Formula & Symmetry & System & lab value & Functional & Remark & Result \\
\hline
alpha-quartz SiO2 & P3221 & - & exciton binding energy = 0.6 eV (α-quartz, single crystal, approximate, absorption edge minus first exciton peak), refractive index = 1.5442 (quartz, at 589 nm, 293 K) & HSE06+BSE & - & binding energy of the lowest direct exciton 1.322 eV; refractive index at 589 nm with excitons 1.587 \\
TiGeO4 & #65 & - & - & DFT-LDA & - & lowest optical phonon at the zone centre (negative if imaginary) 129.5 cm⁻¹ \\
InGe2NbO8 & #119 & - & - & DFT (PBEsol) & - & elastic constant C33 431.0 GPa; elastic constant C44 71.22 GPa; Poisson's ratio (Hill average) 0.332; longitudinal speed of sound in a polycrystal 7.273 km/s; transverse speed of sound in a polycrystal 3.647 km/s; elastic Debye temperature 540.5 K \\
LaYNb2O8 & I-4 & - & - & LAK & doubtful & hole mass (harmonic mean over directions) 2.009 m_e \\
Ga3AlP2Bi2 & #38 & - & - & TASK & doubtful: the gap is so narrow that the bands may be inverted & mean electron mass 0.03 m_e \\
B3Sb2P & #36 & - & - & r2SCAN-L & - & energy of mixing from BP and BSb in the P63mc structure 43.62 meV/atom \\
Ra2AsI & #166 & uniaxial strain ε = -2% along [11-20] & - & r2SCAN+D3(BJ) & - & volume 44.9 Å³/atom \\
PbAg2SrCl6 & #148 & - & - & DFT (PBEsol) & - & lowest optical phonon at the zone centre (negative if imaginary) 36.75 cm⁻¹; mean electronic relative permittivity 3.816; long-wavelength refractive index (mean over directions) 1.954; birefringence (extraordinary less ordinary index) 0.060 \\
ordered Ti0.5Zr0.5 & #11 & in the unit cell of TiTa & - & HSE06 hybrid DFT & doubtful & mean Fermi velocity 2.910 10⁵ m/s \\
La2BaSe3 & #164 & shear strain of +1.2% between the [11-20] and [0001] directions & - & r2SCAN meta-GGA & - & density of states within about 0.2 eV of the Fermi level 0.454 states/eV per atom; energy relative to the unstrained cell 0.646 meV/atom; shear stress 0.565 GPa \\
Rb2TlI3 & Immm & -0.75% biaxial strain in the (001) plane & - & DFT-LDA & without LO-TO splitting & top optical phonon 107 cm-1 \\
PbRhNb & #216 & - & - & DFT-LDA & - & mean electron mass 0.19 m_e \\
NaMoCl6 & R-3 & +3% uniaxial strain along [0001] & - & r2SCAN+SOC & - & density of states within about 0.2 eV of the Fermi level 0.579 states/eV per atom; largest spin moment on one atom 0.941 μB; largest orbital moment on one atom, in size 0.193 μB \\
Nb3LiO8 & #8 & external pressure of 2 GPa & Nb3LiO8 (P21/c) at ambient pressure: volume = 11.40 Å³/atom (diffraction) & DFT (PBEsol) & - & volume 13.0 Å³/atom \\
Ti4SiCN2 & #25 & - & - & PET-OMat-S (machine-learned potential) & without LO-TO splitting & top optical phonon 665 cm-1 \\
AgPdSc2 & #123 & - & - & PET-OMAD-S (machine-learned potential) & without LO-TO splitting & top optical phonon 242 cm-1 \\